Computed values

WMoO6 in P21 ((001) plane strained biaxially by +2%) was studied in SevenNet-0 (machine-learned potential), where its mean atomic volume equals 15 Å3/atom.
Within GGA-PBEsol, HfWTi2Si4 in Pm (+1.5% biaxial strain in the (001) plane) is found to have a longest Hf–X distance (X = first-shell neighbor) of 2.783 Å and a relative change in the (001) interplanar spacing of -1.394 %.
Within GGA-PBEsol, Hf2Au in I4/mmm (remark: without LO-TO splitting) is found to have a top zone-centre optical mode of 168 1/cm.
Within r²SCAN+D3(BJ), 6H-SiC in P63mc (started as P63mc (form 2)) is found to have an energy relative to the P63mc (form 1) phase of -0.21 meV atom⁻¹.
IrCo in P63/mmc ((0001) plane strained biaxially by +2.4%) was studied in GGA-PBE (remark: not the ground state), where its mean atomic volume equals 13 Å3/atom.
Within optB88-vdW, TaNbW2 in P2/m (+3% [010] uniaxial strain) is found to have a mean density of states in a window of roughly ±0.2 eV centred on EF of 0.658 states/eV per atom.
Fe2HfTiO6 in R3 was studied in r2SCAN meta-GGA, where its mean density of states in a window of roughly ±0.2 eV centred on EF equals 0.603 states/eV per atom, its near-EF spin polarization equals -18.04 % and its max. atomic spin moment ms equals 1.996 μB.
Within PET-OMat-S (machine-learned potential), Pb6S5Se in P-3m1 ((0001) biaxial strain, ε∥ = +2.4%, ε⊥ = 0) is found to have a strain energy per atom of 10.26 meV atom⁻¹ and an average in-plane stress (tensile positive) of 2.430 GPa.
CdSbTe3 in C2/m was studied in optB88-vdW, where its mean atomic volume equals 36 Å3/atom.
Within HSE06@PBE, InGaSe2 in P63mc is found to have a computed lowest direct bandgap of 1.086 eV.
In6AsSb5 in P-4m2 was studied in GGA-PBEsol (remark: doubtful: it includes the strain energy of another functional's geometry), where its formation energy per atom equals -0.1 eV/atom.
A two-dimensional crystal of CaH2O2 was studied in PW91, where its ionization potential (IP) equals 5.0 eV.
Within DFT-LDA, CoPd3Ni2Si3 in I-4m2 (at 12 GPa) is found to have a mean density of states in a window of roughly ±0.2 eV centred on EF of 0.622 states/eV per atom.
TaNbN2 in Imm2 was studied in DFT-LDA, where its mean density of states in a window of roughly ±0.2 eV centred on EF equals 0.079 states/eV per atom.
SnMgSTe in R3m (-1.5% biaxial strain in the (0001) plane, other dimensions held) was studied in r²SCAN+rVV10, where its average nearest-neighbor distance equals 2.791 Å, its shortest bond length from Te to its first coordination sphere equals 3.015 Å and its longest Te–X distance (X = first-shell neighbor) equals 3.078 Å.
HfZrO4 in P21 ((010) plane strained biaxially by +3.6%) was studied in GGA-PBEsol, where its longest O–X distance (X = first-shell neighbor) equals 2.333 Å and its relative change in the (010) interplanar spacing equals -2.990 %.
Within r2SCAN meta-GGA, SnGe2SiO8 in C2/m ((001) plane strained biaxially by -1%) is found to have an average electron effective mass of 0.29 m_0.
A sheet of WMoS2Se2 (+3.2% uniaxial strain along a shortest lattice vector) was studied in r2SCAN meta-GGA (remark: without LO-TO splitting), where its top zone-centre optical mode equals 403 1/cm.
defect chalcopyrite ZnIn2Te4 was studied in PET-OMat-S (machine-learned potential), where its mean atomic volume equals 35 Å3/atom.
Within GGA-PBEsol, MgZn3S4 in R3m is found to have a density of 3.613 g/cc, an average nearest-neighbor distance of 2.332 Å, a length of lattice vector a of 3.835 Å, a lattice constant c of 37.74 Å and an average distance from the S site to its 4 nearest neighbors of 2.353 Å.
Within PET-MAD-S 1.6 (machine-learned potential), LuNaSSe in I41md is found to have a compression modulus of 54 GPa.
Within GLLB-SC, a two-dimensional crystal of Sc2Se2Te (biaxially strained in plane by -0.75%) is found to have a directionally averaged hole effective mass (harmonic mean) of 0.351 m_0.
SiGe in P3m1 (+0.75% [0001] uniaxial strain) was studied in PET-OMat-S (machine-learned potential) (remark: without LO-TO splitting), where its top zone-centre optical mode equals 465 1/cm. In experiments on Si0.5Ge0.5 (diamond-type random alloy, Fd-3m), the highest zone-centre phonon is 490 cm⁻¹ (film, 300 K, Raman scattering).
Within PET-OMat-S (machine-learned potential), InGaPAs in R3m ((0001) biaxial strain, ε∥ = +1%, ε⊥ = 0) is found to have a strain energy per atom of 2.272 meV atom⁻¹ and an average in-plane stress (tensile positive) of 1.412 GPa.